Computed values

In experiments on unstrained SiC (3C (zinc blende), F-43m), the highest zone-centre phonon is 797.5 cm⁻¹ (292 K, FTIR reflectance). SiC (silicon carbide) in P3m1, #156 (biaxially strained by +3% in the (112̄0) plane, cell otherwise fixed) was studied in BEEF-vdW (remark: without LO-TO splitting), where its highest zone-center phonon equals 846 cm⁻¹.
InGa5TlSb7 in R3m was studied in PET-OMat-S+D3(BJ) (machine-learned potential) (remark: without LO-TO splitting), where its highest zone-center phonon equals 219 cm⁻¹.
Within r²SCAN, TiCoGe in P6̄2m, #189 ((0001) in-plane biaxial strain of +3.6%) (remark: doubtful; without LO-TO splitting) is found to have a highest zone-center phonon of 308 cm⁻¹.
Within r²SCAN+rVV10, AlBN₂ in Pm, #6 (pressure: 5 GPa) (remark: without LO-TO splitting) is found to have a highest zone-center phonon of 1394 cm⁻¹.
La3AlC in Pm-3m was studied in r²SCAN (remark: without LO-TO splitting), where its highest zone-center phonon equals 137 cm⁻¹.
Al₅InAs₆ in P3̄1m, #162 (uniaxial [11̄00] strain of -2%) was studied in r²SCAN (remark: without LO-TO splitting), where its highest zone-center phonon equals 351 cm⁻¹.
YPdP in P6₃/mmc, #194 ((0001) in-plane biaxial strain of +1%) was studied in PBEsol (remark: without LO-TO splitting), where its highest zone-center phonon equals 310 cm⁻¹.
Within PBEsol, KNaLiAs in R3m, #160 (remark: without LO-TO splitting) is found to have a highest zone-center phonon of 323 cm⁻¹.